1. G-phase MnAl12, substitutional Ni on the Al site, substituted fraction x = 1/24: DFT (r2SCAN) lattice constant a 7.363 Å, mean distance from the doped site to its 11 nearest neighbours 2.683 Å, change in volume per atom -1.810 %
2. CrPtTe2 (P-3m1), (10-10) surface, 10.9 Å film: DFT-PBEsol calculated band gap 0.0 eV
3. SnSi7 (Pmm2), neutral Si vacancy (site 3 of 5), 32-atom cell, Si-rich: AM05 (remark: doubtful: it includes the strain energy of another functional's geometry) formation energy 3.8 eV
4. Na4H3F (No. 221): r2SCAN+D3(BJ) formation energy -1.0 eV/atom
5. TlAg3 (No. 225): DFT-PBEsol formation energy 0.1 eV/atom
6. ordered Zr0.25Ti0.75O2 (No. 65), (100) surface plane, slab thickness = 9.9 Å: r2SCAN+rVV10 electron affinity 5.7 eV
7. wurtzite ZnO (P63mc), (10-10) surface, 8.5 Å film: r2SCANh+D4 calculated smallest direct gap 2.251 eV; vs experimental value: bulk ZnO (hexagonal, P63mc): band gap 3.3 eV
8. AgW3 (No. 225): revPBE volume 17 Å³/atom
9. lithium hydride (No. 225), (110) surface plane, slab thickness = 14.1 Å: hybrid DFT (HSE06) calculated band gap 4.0 eV
10. ordered Sb2Se1.5Te1.5 (No. 12), (010) surface plane, slab thickness = 8.3 Å: DFT-PBEsol mean distance to the nearest neighbour 2.673 Å, distance between the film's outermost nuclei 8.202 Å, shortest distance between two atoms 2.557 Å
11. ordered Ga0.5Al0.5As (No. 156), substitutional Zn on the Al site (site 3 of 3), substituted fraction x = 1/9: MACE-MPA-0 (machine-learned potential) substitution energy 0.9 eV
12. HfSn2S5Se (Cm), sheet, 1 layer: vdW-DF-cx calculated smallest direct gap 1.284 eV
13. ordered ZnS0.5Se0.5 (No. 115), neutral native Zn interstitial, 32-atom cell, chemical potentials of the pure elements: DFT (r2SCAN) formation energy 3.6 eV
14. GeTiO3, substitutional Li on the Ge site in a sheet, substituted fraction x = 1/6: DFT-PBEsol net spin moment of the cell 1 μB, largest spin moment on one atom 0.299 μB
15. La2Zn6PbSi3 (P-6m2): PET-OMat-S (machine-learned potential) formation energy -0.1 eV/atom
16. AlBN2 (P3m1), neutral B vacancy, under -1.6% of biaxial strain in the (0001) plane, 36-atom cell: DFT-PBEsol net spin moment of the cell 1.021 μB, largest spin moment on one atom 0.160 μB
17. Rh5Ga2As (No. 55), neutral Rh on the Ga site, 32-atom supercell: DFT-PBEsol mean outward shift of the defect site's first shell of neighbours 0.011 Å, largest shift of a host atom 0.114 Å
18. NiSbSe (No. 198), neutral Ni on the Se site, 24-atom supercell: DFT-PBE density of states within about 0.4 eV of the Fermi level 0.536 states/eV per atom
19. MgZnO2 (P3m1): PBEsol+U calculated smallest direct gap 2.032 eV; vs experimental value: MgZnO2 (alloy, P63mc): band gap 4.5 eV (film)
20. ordered W0.5Mo0.5N (No. 44), (100) surface plane, slab thickness = 8.5 Å: DFT-PBEsol surface energy 2.2 J/m2
21. cobalt metal, thin film exposing the (0001) face, roughly 12 angstroms thick: DFT-PBE work function 4.7 eV
22. RbAuO2 (No. 63), (100) surface plane, slab thickness = 7.1 Å: HSE06@PBE electron affinity 2.3 eV
23. ordered WTe0.25S1.75, atomically thin sheet: DFT-PBE (remark: doubtful) ionization energy 5.6 eV
24. Cu2GaAlO4 (P-3m1), Si substituting for Ga, 1 in 4: DFT-PBEsol substitution energy -0.5 eV